Calculated properties

* C₆H₁₀N₄O in P-1, no. 2: rVV10 volume 9.9 Å³ per atom; vs experimental value: volume = 10.34 Å³/atom (123 K, diffraction)